Rb2BaPt2(CN)8 in P4/mmm | DFT (r2SCAN) | mean atomic volume: 20.3 Å^3/atom [lab value: volume 20.13 Å³/atom (298 K, diffraction)]
spinel ZnFe2O4 in Fd-3m | HSEsol | net magnetic moment μ: 1.43 μB per atom
monoclinic LuNiO3 | r2SCAN+U | density: 9.10 g/cm^3 | signed distance to the hull of all other phases (positive above): -5 meV/atom
La-Pd-Cu compound La2Pd4Cu3 in Cmce, (010) face | DFT (r2SCAN) | surface energy per unit area: 1.24 J/m^2
BaTb2Se4 (barium terbium selenide) in Pnma | Meep, on r2SCAN with the gap of HSE06 | polarization extinction ratio (PER) of the wire grid at 365 nm: 5.0 dB | wire-grid polarizer transmittance at 365 nm: 89 %
Li2Tl2GeTe4 in Fmm2 | r2SCAN+rVV10 (remark: without LO-TO splitting) | highest Γ-point phonon frequency: 377 cm-1
SnS2 (tin sulfide) in P2_1/c, (001) face | r2SCAN+rVV10 | ionization energy: 6.92 eV [lab value: SnS2 (2H polytype, hexagonal layered, P-3m1): ionisation energy 6.44 eV (single crystal, (001) face, 300 K, XPS valence band and secondary electron cut-off)]
zinc-blende Ge0.5Si0.5 | fully quasi-harmonic phonons in HSE06 (with r2SCAN's k-mesh correction) | average linear thermal expansion coefficient at 300 K (HSE06, full QHA): 4.1 ppm/K
TaTe2 in P63mc | Meep, on r2SCAN | wire-grid ER (365 nm): 28.0 dB | WGP transmittance T at λ = 365 nm: 63 %
BiRuO5 (bismuth ruthenium oxide) in P1 | hybrid DFT (HSE06) (remark: without spin-orbit coupling) | HSE06 Fermi surface complexity factor for electrons: 1 | smallest principal electron effective mass (HSE06): 0.77 m_0 | HSE06 electron effective mass along the heaviest direction: 6.25 m_0 | smallest HSE06-calculated vertical energy difference between the electron band and the next band near the CB edge: 0.20 eV | assured Fermi surface complexity factor for electrons from HSE06: 0.8 | assured DOS mass m_d* for electrons from HSE06: 1.38 m_0
Ca2InTaO6 in P21/c, (11-1) surface | DFT (r2SCAN) | surface energy per unit area: 1.37 J/m^2
corundum-type Mg4Nb2O9 | hybrid DFT (HSE06) | mean atomic volume: 10.7 Å^3/atom [lab value: volume 10.79 Å³/atom (diffraction)]